Calculated properties

When CaCoC in P21/c is calculated with r2SCAN meta-GGA, the shear modulus is 45 GPa and the Young's modulus is 119 GPa. We ran r2SCAN meta-GGA on half-Heusler ScAgC and found that its net moment is 0.00 μB per atom. We ran r²SCAN+rVV10 on SiB2CS2 in P3m1 and found that its net moment is 0.00 μB per atom. When CsCr2OsO6 in P63/mcm is calculated with r²SCAN+U, the density is 5.21 g/cm³ and the energy above competing phases is 23 meV/atom. When the (001) surface of Cs2TlGeTe4 in C2 is calculated with r2SCAN meta-GGA, the ionization potential is 3.98 eV. When HfMo2O6 in P21 is calculated with r2SCAN meta-GGA, the density is 7.45 g/cm³, the energy above competing phases is 82 meV/atom, the cohesive energy is 6.44 eV/atom and the states at Fermi level is 0.07 per eV per atom. When LiMoSiO4 in Pnma is calculated with r²SCAN+U, the largest atomic moment is 1.76 μB, the magnetisation is 0.00 T and the lead of parallel spins over the best other order is -7 meV per magnetic atom. When Lu4O5 in P-1 is calculated with r2SCAN meta-GGA (remark: the magnetic order is undecided), the largest atomic moment is 0.02 μB and the magnetisation is 0.02 T. We ran r²SCAN+rVV10 on BiGaO2 in P-3 and found that its density is 7.85 g/cm³, its energy above competing phases is 104 meV/atom, its cohesive energy is 4.35 eV/atom and its states at Fermi level is 0.04 per eV per atom. When TiVO3 in R3c is calculated with HSE06 hybrid DFT, the largest atomic moment is 2.00 μB, the magnetisation is 0.00 T and the lead of parallel spins over the best other order is -64 meV per magnetic atom. We ran r²SCAN+rVV10 on ZrWO5 in P-1 and found that its volume is 12.1 Å³ per atom. We ran HSE06 hybrid DFT on Y2O2(CN2) in Fmmm and found that its computed least direct gap is 4.16 eV. When TaReB in Pmma is calculated with revTPSS, the density is 17.00 g/cm³ and the states at Fermi level is 0.37 per eV per atom. When Hf2S5 in Pbcn is calculated with r²SCAN+rVV10, the net moment is 0.00 μB per atom. We ran r2SCAN meta-GGA on ZrRu2O5 in C2/m and found that its density is 6.72 g/cm³, its energy above competing phases is 343 meV/atom and its cohesive energy is 5.79 eV/atom. We ran r2SCAN meta-GGA on MgVBe2 in P3m1 and found that its volume is 13.1 Å³ per atom. When Mn2AlGe2 in Cmmm is calculated with r2SCAN meta-GGA, the net moment is 0.06 μB per atom. When Ge2NbO6 in R-3m is calculated with r2SCAN meta-GGA, the density is 5.19 g/cm³, the energy above competing phases is 305 meV/atom, the cohesive energy is 5.35 eV/atom and the states at Fermi level is 0.18 per eV per atom. When Ta2O5 in I41/amd is calculated with HSE06 hybrid DFT, the computed least direct gap is 4.32 eV. Experiment gives Ta2O5 (Amm2) a band gap of 4.0 eV (powder, diffuse reflectance). When Cu3InO6 in Cmmm is calculated with r²SCAN+U, the energy of formation is -0.86 eV per atom. We ran r2SCAN meta-GGA on ZnAuF3 in P-1 and found that its density is 8.06 g/cm³ and its states at Fermi level is 0.10 per eV per atom. We ran r²SCAN+U on Li2FeF4 in Cmmm and found that its largest atomic moment is 3.61 μB, its magnetisation is 0.00 T and its lead of parallel spins over the best other order is -7 meV per magnetic atom. We ran r2SCAN meta-GGA on the (10-14) surface of LiNbN2 in R-3m and found that its surface energy is 0.89 J/m². When V12Si5O24 in C2 is calculated with r²SCAN+U, the volume is 10.2 Å³ per atom.